Calculated properties

| Compound | Space group | Case | Theory | Average volume per atom [A^3/atom] | measured |
|---|---|---|---|---|---|
| TiSrO3 | #160 | - | LDA | 11.5 | TiSrO3 (Pm-3m): volume 11.91 Å³/atom (diffraction) |
| OsGe | P213 | +0.8% biaxial strain in the (111) plane | PET-OMAD-S+D3(BJ) (machine-learned potential) | 14.2 | - |
| Sn4ZrS10 | #164 | +0.8% (0001) biaxial strain | vdW-DF | 25.8 | - |
| NiRuSi4 | #166 | at 6 GPa | PET-OMat-S (machine-learned potential) | 13.8 | - |